Calculated properties

Within rVV10, a 2D form of 1T-FeI2 (2L) is found to have a WF of 5.21 eV.

The (110) surface of RuFe2Ni in P4/mmm (6.3 Å film) was studied in PBEsol, where its WF equals 5.07 eV.

A neutral As vacancy (V_As) in c-BAs (54-atom simulation cell) was studied in PBE (remark: doubtful), where its net spin magnetic moment per cell equals 0.925 μB.

Sb substituting for Hf in SnHfO4 in Cmmm (1 in 4) was studied in LDA, where its calculated maximum gap around the Fermi energy equals 1.449 eV and its calculated energy gap between occupied and unoccupied states equals 0.000 eV.

A sheet of r-BN in R3m (4 layers) was studied in rev-vdW-DF2, where its cleavage energy equals 0.39 J m-2.

A 2D form of Mo2Te3Se was studied in PBE, where its density of electronic states g(E) within roughly 0.4 eV on either side of the Fermi level equals 0.275 states/eV per atom.

Within HSE06@PBE, a neutral Te-on-Zn antisite defect (Te_Zn) (site 4 of 6) in Zn6S4SeTe in P3m1 (36-atom simulation cell) is found to have a calculated maximum gap around the Fermi energy of 1.181 eV and a calculated energy gap between occupied and unoccupied states of 1.181 eV.

BaGa2Au3 in P-3m1 was studied in r2SCAN (remark: doubtful: the cell and its end members may not have kept one structure), where its mixing energy relative to BaGa5 and BaAu5 in the P6/mmm structure equals -167.9 meV/atom.

In the lab, bulk SnO2 (P42/mnm) shows a band gap of 3.47 eV (298 K). Within HSE06@PBE, a (0001) slab of SnO2 in P3221 (8.4 Å thin film) is found to have a calculated band gap of 3.47 eV.

Within PBE, CaCu5-type YCo5 (remark: doubtful: it includes the strain energy of another functional's geometry) is found to have a ΔE_f of -0.09 eV/atom.

A 2D form of AlGaTeSe was studied in PBE, where its highest Gamma-point phonon wavenumber of the calculated cell equals 375.5 cm⁻¹.

As measured, BP (F-43m) has a volume of 11.77 Å³/atom (diffraction). Within PBE, zincblende BP is found to have an average volume per atom of 11.8 Å3/atom.